Computed values

Formula; Symmetry; Method; Remark; Result; measured
Co₃IrNi; Cm; r2SCAN; -; "density 12.23 g/cm³; mean distance to the nearest neighbour 2.460 Å; lattice constant a 7.924 Å; lattice constant b 3.651 Å; lattice constant c 5.590 Å; β of the conventional cell 134.1 °"; -
Mg₃Ta₂O₈; R3̄m; r2SCAN; -; "density 6.012 g/cm³; mean distance to the nearest neighbour 1.910 Å; lattice constant a 6.087 Å; lattice constant c 14.53 Å; mean distance from the Ta site to its 4 nearest neighbours 1.860 Å"; -
SrAl₂S₂Se₂; Cccm; r2SCAN; -; "density 3.389 g/cm³; mean distance to the nearest neighbour 2.431 Å; lattice constant a 6.094 Å; lattice constant b 10.75 Å; lattice constant c 10.88 Å; mean distance from the Al site to its 4 nearest neighbours 2.333 Å"; -
YAgP; P6̄m2; PBEsol; -; "density 6.508 g/cm³; mean distance to the nearest neighbour 2.634 Å; lattice constant a 4.170 Å; lattice constant c 3.858 Å; mean distance from the Ag site to its 3 nearest neighbours 2.408 Å"; -
Ag₃PS₄; P4̄3m; r2SCAN; -; "density 4.598 g/cm³; mean distance to the nearest neighbour 2.250 Å; lattice constant a 5.587 Å; mean distance from the Ag site to its 4 nearest neighbours 2.559 Å"; -
Sr3P2; P-3m1; PBEsol; -; "density 3.646 g/cm³; mean distance to the nearest neighbour 3.060 Å; lattice constant a 5.090 Å; lattice constant c 6.595 Å; mean distance from the Sr site to its first shell of neighbours 3.132 Å"; Sr3P2 (phase not stated): density 2.68 g/cm³
NaTaF₆; Fm3̄m; HSE06; -; "density 3.547 g/cm³; mean distance to the nearest neighbour 1.955 Å; lattice constant a 8.413 Å"; a = 8.28 Å (powder X-ray diffraction)
MgMnO₂; P4/mmm; r2SCAN; not the ground state; "density 4.506 g/cm³; mean distance to the nearest neighbour 2.169 Å; lattice constant a 3.074 Å; lattice constant c 4.339 Å; mean distance from the Mn site to its 4 nearest neighbours 2.171 Å"; -
BaSr₂ZnTe₄; P2/m; r2SCAN; -; "density 5.015 g/cm³; mean distance to the nearest neighbour 3.146 Å; lattice constant a 8.300 Å; lattice constant b 4.531 Å; lattice constant c 8.388 Å; β of the conventional cell 111.2 °"; -
In₃AlGaSb₅; Cm; r2SCAN; -; "density 5.342 g/cm³; mean distance to the nearest neighbour 2.716 Å; lattice constant a 14.99 Å; lattice constant b 4.521 Å; lattice constant c 11.06 Å; β of the conventional cell 119.5 °"; -
Ba6HfO8; Fm-3m; HSE06; -; "density 6.062 g/cm³; mean distance to the nearest neighbour 2.433 Å; lattice constant a 10.74 Å; mean distance from the Ba site to its 6 nearest neighbours 2.721 Å"; -
Ti₅NbC₂N₄; Amm2; r2SCAN; -; "density 5.281 g/cm³; mean distance to the nearest neighbour 2.038 Å; lattice constant a 5.690 Å; lattice constant b 8.682 Å; lattice constant c 5.249 Å; mean distance from the Ti site to its first shell of neighbours 2.098 Å"; -